Computed values

compound, symmetry, case, theory, remark, result, measured
orthorhombic Zn7S6Se, "Imm2, orthorhombic", -, DFT (PBEsol), -, ΔE_f -0.79 eV atom⁻¹, -
monoclinic CoBiTe, "P2/m, monoclinic", "+2.4% strain along [100], no Poisson relaxation", DFT-LDA, -, electronic density of states near the Fermi level (within about 0.2 eV) 0.587 states/eV per atom, -
tetragonal CuAlO2, "I-42d, tetragonal", (001) plane strained biaxially by +2.4%, DFT (PBE), -, calculated E_g 0.00 eV, -
orthorhombic MnSe, "Cmcm, orthorhombic", -, DFT (PBEsol), -, V/N 18.1 A^3/atom, MnSe (P63mc): volume 24.70 Å³/atom (diffraction)
orthorhombic TiF2Br2, "Cmmm, orthorhombic", (010) plane strained biaxially by -0.8%, PBE+D3(BJ), -, frequency of the lowest Γ-point optical mode (negative values denote imaginary frequencies) 54.75 1/cm, -
tetragonal Ca3HgO4, "P4/mmm, tetragonal", -, DFT (PBE), -, directional harmonic mean hole mass ⟨1/m_h*⟩⁻¹ 0.605 m₀, -
Co2AgAl3, Cm, at 4.5 GPa, DFT (PBEsol), -, V/N 12.8 A^3/atom, -
hexagonal LiMg2, "P63/mmc, hexagonal", uniaxial [0001] strain of +2%, PW91, -, elastic strain energy 1.579 meV atom⁻¹; uniaxial normal stress (compression negative) 1.225 GPa, -
Si4CGe3, Amm2, -0.5% uniaxial strain along [010], MACE-MPA-0 (machine-learned potential), -, elastic strain energy 0.156 meV atom⁻¹; uniaxial normal stress (compression negative) -0.546 GPa, -
cubic ordered Sr0.5Ba0.5RuO3, "Fm-3m, cubic", -, DFT (PBE), doubtful, magnetic moment per atom 0.36 μB/atom, -
tetragonal BaPbTi2O6, "P4/mmm, tetragonal", under 5 GPa, optB88-vdW, -, V/N 12.4 A^3/atom, -
VCrBr6, -, "isolated sheet, same cell size and shape as VCrCl6", DFT (PBEsol), -, mean NN distance 2.458 Å; distance between the outermost atomic planes 2.960 Å; mean bond length between the Br site and its 2 nearest neighbours 2.466 Å, -